monoclinic Na3B3O4(OH)4 (Cc, No. 9) / HSE06 / computed least direct gap 6.71 eV / computed band gap with spin-orbit coupling 6.67 eV
rhombohedral Rb4ZnF6 (R-3c, No. 167) / r2SCAN / computed least direct gap 5.45 eV
monoclinic Cs2Tl2TeSe2 (C2/m, No. 12) / HSE06 / computed least direct gap 0.95 eV / computed band gap with spin-orbit coupling 0.68 eV / computed least direct gap with spin-orbit coupling 0.88 eV
monoclinic K2HfBr2Cl4 (C2/m, No. 12) / HSE06 / computed least direct gap 5.06 eV / computed band gap with spin-orbit coupling 4.87 eV / computed least direct gap with spin-orbit coupling 4.87 eV
K2ReBr2Cl4 (C2/m) / HSE06 / computed least direct gap 3.01 eV
BaPmAgTe3 (Cmcm) / HSE06 (remark: 4f levels left out) / computed least direct gap 1.60 eV / computed band gap with spin-orbit coupling 1.07 eV / computed least direct gap with spin-orbit coupling 1.42 eV
monoclinic Sr2Cr2O7 (C2/m, No. 12) / HSE06 / computed least direct gap 2.24 eV
rhombohedral YBi2FeO6 (R3, No. 146) / HSE06 / computed least direct gap 3.69 eV / computed band gap with spin-orbit coupling 3.52 eV
RaBe(PO4)F (Cc) / r2SCAN / computed least direct gap 6.85 eV / computed band gap with spin-orbit coupling 6.58 eV
tetragonal Li2TcF6 (P4_2/mnm, No. 136) / r2SCAN / computed least direct gap 2.73 eV
cubic NiV5S8 (F-43m, No. 216) / HSE06 / computed least direct gap 1.12 eV
C18H26CuN4O4S2 (P-1) / HSE06 / computed least direct gap 3.92 eV
monoclinic Ag2Sc2PaS6 (C2/m, No. 12) / HSE06 / computed least direct gap 1.66 eV
orthorhombic K2Li14Zr3O14 (Immm, No. 71) / HSE06 / computed least direct gap 6.16 eV / computed band gap with spin-orbit coupling 6.13 eV
TlGa3I4 (Cmmm) / r2SCAN+rVV10 / computed least direct gap 1.53 eV / computed band gap with spin-orbit coupling 1.38 eV
monoclinic LiNdP4O12 (C2/c, No. 15) / HSE06 (remark: 4f levels left out) / computed least direct gap 8.12 eV
monoclinic BaAg2SiTeS3 (Cm, No. 8) / HSE06 / computed least direct gap 2.10 eV / computed band gap with spin-orbit coupling 1.79 eV / computed least direct gap with spin-orbit coupling 2.09 eV
orthorhombic Ba2CaCrN4 (Pmmn, No. 59) / HSE06 / computed least direct gap 1.93 eV / computed band gap with spin-orbit coupling 1.80 eV
monoclinic Tl2PbGeBr6 (P2_1/c, No. 14) / r2SCAN+rVV10 / computed least direct gap 1.95 eV / computed band gap with spin-orbit coupling 1.41 eV
AuIrS2 (C2/c) / HSE06 / computed least direct gap 1.58 eV / computed band gap with spin-orbit coupling 1.45 eV / computed least direct gap with spin-orbit coupling 1.56 eV
monoclinic Ga3AlN4 (Cm, No. 8) / GW (G0W0@r2SCAN) / computed least direct gap 4.09 eV / quasiparticle weight at valence top 0.79 / quasiparticle weight at conduction bottom 0.82 / computed band gap with spin-orbit coupling 4.09 eV / computed least direct gap with spin-orbit coupling 4.09 eV [expt.: Al0.25Ga0.75N (alloy, amorphous): optical gap = 4.1 eV (film, from transmission cutoff near 300 nm, UV-visible transmission); Ga3AlN4 (alloy, P63mc): band gap = 3.95 eV (film, 106 nm, 300 K, spectroscopic ellipsometry)]
NaSr2WO6 (P21/c) / HSE06 / computed least direct gap 0.86 eV
monoclinic CaV2O4 (P2_1/m, No. 11) / HSE06 / computed least direct gap 2.75 eV [expt.: CaV2O4 (calcium ferrite type, Pnma): optical gap = 0.07 eV (polycrystal, optical conductivity)]
orthorhombic GeB3 (Imma, No. 74) / r2SCAN / computed least direct gap 1.88 eV
orthorhombic Na3BaSr2Sb3 (Amm2, No. 38) / HSE06 / computed least direct gap 1.57 eV / computed band gap with spin-orbit coupling 1.42 eV / computed least direct gap with spin-orbit coupling 1.42 eV
orthorhombic C4H9NO3 (P2_12_12_1, No. 19) / HSE06 / computed least direct gap 6.98 eV / computed band gap with spin-orbit coupling 6.94 eV
monoclinic Sb3AsSe6 (P2_1/m, No. 11) / r2SCAN+rVV10 / computed least direct gap 0.31 eV / computed band gap with spin-orbit coupling 0.12 eV
trigonal Tl3AgMn2Cl8 (P-3m1, No. 164) / HSE06 / computed least direct gap 4.21 eV / computed band gap with spin-orbit coupling 3.77 eV
3R-NbS2 / HSE06 / computed least direct gap 0.67 eV
orthorhombic NiMn5O4(BO3)2 (Pmc2_1, No. 26) / HSE06 / computed least direct gap 1.67 eV
monoclinic KPuGeO5 (C2/c, No. 15) / HSE06 / computed least direct gap 2.30 eV
trigonal Na2CoTe2F (P-3m1, No. 164) / HSE06 / computed least direct gap 1.16 eV / computed band gap with spin-orbit coupling 0.00 eV